Simulation summary

According to HSE03, trigonal TiSn₃S₇Se (P3m1, #156) has a computed band gap of 0.7 eV.

At the PBE level, Ge5Sn (R32) shows a V/N of 21 Å3/atom.

At the PBEsol level, tetragonal Ba₂ZrSnO₆ (I4/m, #87) (on the lattice of Sr2ZrSnO6) shows a computed minimum direct band gap of 4.698 eV. Measurements on unstrained BaZr0.5Sn0.5O3 (alloy, Pm-3m) find a band gap of 4.2 eV (UV-vis diffuse reflectance at room temperature).

According to PBE+U, orthorhombic LiGdSiO₄ (Pnma, #62) has a V/N of 13 Å3/atom.

At the rev-vdW-DF2 level, hexagonal GST147 (P-3m1, #164) (+2.4% biaxial strain in the (0001) plane) shows a V/N of 32 Å3/atom.

At the PBE level, Sc3InN4 (P-43m) (remark: doubtful) shows a hole conductivity effective mass (directional harmonic mean) of 3.530 m0.

At the PET-OMat-S (machine-learned potential) level, FePtPdNi (Pmmm) (+2% uniaxial strain along [001]) shows an E_strain of 2.666 meV/atom and a uniaxial normal stress (compression negative) of 3.149 GPa.

According to PBE, LiCoF4 (P21/c) (+2% uniaxial strain along [010]) has a longest F bond length in the first coordination shell of 2.042 angstrom and a mean transverse normal strain of -0.658 %.